{"compound": "O6 Sr1 Te1 Zr1", "space_group": "P312", "method": "DFT (PBEsol)", "ε(0)": 11.9}
{"compound": "monoclinic AgCNS", "system": "under uniaxial strain of -3% in the [100] direction", "method": "HSE06 hybrid DFT", "theoretical energy gap [eV]": 3.54, "expt.": "AgCNS (C2/c): band gap = 3.4 eV (powder, nanostructure, diffuse reflectance)"}
{"compound": "Al1 Ga1 Na2 S1 Se3", "space_group": "P1", "method": "HSE06 hybrid DFT", "theoretical energy gap [eV]": 3.48}
{"compound": "As1 K1 Sr1", "space_group": "P4/nmm", "method": "DFT-LDA", "hole conductivity effective mass (directional harmonic mean) [m_e]": 0.803}
{"compound": "Cu4 Ti3", "space_group": "I4/mmm", "system": "(001) in-plane biaxial strain of +2.4%", "method": "r2SCAN meta-GGA", "strain perpendicular to the (001) plane [%]": -2.055}
{"compound": "Ca1 Fe1 Sc2 Se6", "space_group": "R3̄", "method": "WC", "theoretical energy gap [eV]": 0.00}
{"compound": "BaSbTe2F", "space_group": "P21/c", "method": "TASK", "theoretical direct band gap [eV]": 0.995}
{"compound": "Co2 Mo1 Nb1 Ru2", "space_group": "Cm", "system": "(001) in-plane biaxial strain of -0.5%", "method": "r2SCAN meta-GGA", "longest center-to-vertex distance in the Nb coordination polyhedron [Å]": 2.971}
{"compound": "Ag2 Ba1 F8 Ir1", "space_group": "P2/m", "system": "(100) in-plane biaxial strain of +3%", "method": "HSE06 hybrid DFT", "magnetization M [μB per atom]": 0.08}
{"compound": "C40 titanium disilicide", "system": "under uniaxial strain of +1.5% in the [11̄00] direction", "method": "DFT (PBEsol)", "density of states within about 0.2 eV of the Fermi energy [states/eV per atom]": 0.404, "strain energy [meV/atom]": 3.082, "σ (uniaxial, tension positive) [GPa]": 4.624}
{"compound": "VFe3", "space_group": "I4/mmm", "system": "on the lattice of VPt3", "method": "r2SCAN meta-GGA", "remark": "doubtful", "single-crystal elastic constant C33 [GPa]": 10.85, "single-crystal elastic constant C44 [GPa]": -98.77, "highest spin moment of any atom [μB]": 3.005}
{"compound": "Be1 Cd3 Se6 Sn2", "space_group": "P3m1", "method": "r2SCAN meta-GGA", "ΔE_f [eV per atom]": -0.48}
{"compound": "Ti3VC2P2", "space_group": "P-3m1", "method": "MACE-MPA-0 (machine-learned potential)", "V/N [Å3/atom]": 12.1}
{"compound": "Au3 In3 Ni3 Pd1", "space_group": "P3m1", "method": "r2SCAN meta-GGA", "V/N [Å3/atom]": 17.3}
{"compound": "Co5Cu4", "space_group": "I4/mmm", "method": "PET-OMat-S (machine-learned potential)", "incompressibility [GPa]": 174}
{"compound": "γ-molybdenum monocarbide", "space_group": "P6̄m2", "method": "OFR2", "ΔE_f [eV per atom]": -0.26, "expt.": "formation enthalpy = -8.4 kJ/mol (simple hexagonal, 298 K)"}